1. HfSnS4 in P2/m, Nb substituting for Hf, under +1.5% of biaxial strain in the (100) plane ({0001} on the underlying hexagonal axes), 1 in 4: LDA (remark: doubtful: it includes the strain energy of another functional's geometry) energy of substitution 1.69 eV
2. ordered Cd0.125Zn0.875S in P3m1, neutral S monovacancy (site 8 of 8), periodic cell with 48 atoms: BLYP+D3(BJ) calculated widest gap in the density of states around EF 1.532 eV, calculated energy gap between occupied and unoccupied states 1.532 eV
3. CdCr2S4 in I41/amd: PBEsol largest local magnetic moment (spin contribution) 2.713 μB; vs observed: CdCr2S4 (normal cubic spinel, Fd-3m): ordered moment = 3 μB (single crystal, for Cr, 2 K, SQUID magnetometry)
4. CuPt-ordered Ga0.5Al0.5As(11-20) slab, 4.0 Å thick film: r2SCAN+rVV10 (remark: doubtful: it includes the strain energy of another functional's geometry) specific surface energy 0.74 J/m²
5. fluorite-type BaCl2(110) slab, 7.7 Å thick film: PBE ionisation energy 5.95 eV
6. Al2MgS4 in R-3m, ultrathin sheet, 2-layer stack: r2SCAN+D4 CBM depth below vacuum 3.06 eV
7. Li2AgSn in Fm-3m, (110) surface, 8.9 Å film: PBEsol (remark: doubtful) electronic DOS in a window of about ±0.2 eV centered on the Fermi energy 0.347 states/eV per atom
8. FeB-type SiTi(100) slab in Pnma, 16.1 Å thick film: rVV10 calculated band gap Eg 0.00 eV; vs observed: bulk SiTi (Pnma): band gap = 0 eV (metallic, no gap)
9. D022 TaAl3 in I4/mmm, (100) surface, 7.7 Å film: RPBE calculated band gap Eg 0.00 eV; vs observed: bulk TaAl3 (I4/mmm): band gap = 0 eV (metallic, no gap)
10. MoS3TaTe in P3m1, neutral Ta monovacancy, periodic cell with 24 atoms: PBE+D3(BJ) avg. 1NN radial relaxation around the defect (+ outward, − inward) 0.046 Å, maximum atomic displacement in the host lattice 0.083 Å
11. GePdPtSi(100) slab in Pmn21, 3.6 Å thick film: PET-OMat-S (machine-learned potential) specific surface energy 0.87 J/m²
12. ordered Sn0.25Si0.25Ge0.5O2 in P-1: r2SCAN (remark: doubtful) hole eff. mass (directional harmonic avg.) 2.807 m0
13. ordered Ga0.5Al0.5As0.5Sb0.5(11-20) slab in P3m1, 8.4 Å thick film: PBE CBM depth below vacuum 3.86 eV
14. G-phase Ni16Si7V6, Sb-on-Si substitution (site 2 of 2), sublattice concentration 1/7: PBE lattice constant a 11.20 Å, mean distance between the dopant and its 8 nearest neighbours 2.386 Å, per-atom volume change ΔV/V0 3.914 %
15. CrN2Ti in P4/mmm: PBE average volume per atom 9.3 Å^3/atom
16. AlN5Sc3Y in Cm, neutral N self-interstitial, periodic cell with 50 atoms: r2SCAN+rVV10 total spin magnetic moment of the cell 1 μB, largest local magnetic moment (spin contribution) 0.143 μB
17. KAgO2 in P21/c: PBEsol lowest Γ-point phonon frequency excluding acoustic modes (imaginary reported as negative) -65.60 cm-1
18. ordered Ta0.5Nb0.5N in P-6m2, neutral N monovacancy, 36-atom supercell, elemental reference states: PBE energy of formation 4.50 eV
19. ordered HfS0.5Se1.5 in P3m1, As-on-S substitution, sublattice concentration 1/4: PET-OMat-S+D3(BJ) (machine-learned potential) energy of substitution 2.63 eV
20. Ni2P in P-62m: PET-OMat-S (machine-learned potential) average volume per atom 11.1 Å^3/atom; vs observed: volume = 11.17 Å³/atom (diffraction)
21. c-Na3PS4(001) slab, 17.3 Å thick film: HSE06@PBE calculated Eg^dir 3.452 eV; vs observed: bulk Na3PS4 (P-421c): band gap = 4.05 eV (powder, UV-vis diffuse reflectance)
22. Bi2Te3-type In2Te3 in R-3m, ultrathin sheet, 3-layer stack: PBE+D3(BJ) mean nearest-neighbour distance 2.940 Å, height difference Δz between the highest and lowest atoms 25.79 Å, mean interlayer distance 9.442 Å
23. hcp Y in P63/mmc, (10-11) surface, 5.4 Å film: PBEsol mean nearest-neighbour distance 3.342 Å, height difference between the highest and lowest nuclei in the film 2.936 Å, minimum distance between any two atoms 3.292 Å
24. hexagonal La2O3(0001) slab in P-3m1, 6.0 Å thick film: HSE06@PBE CBM depth below vacuum 1.26 eV; vs observed: La2O3 (P-3m1): electron affinity = 1.9 eV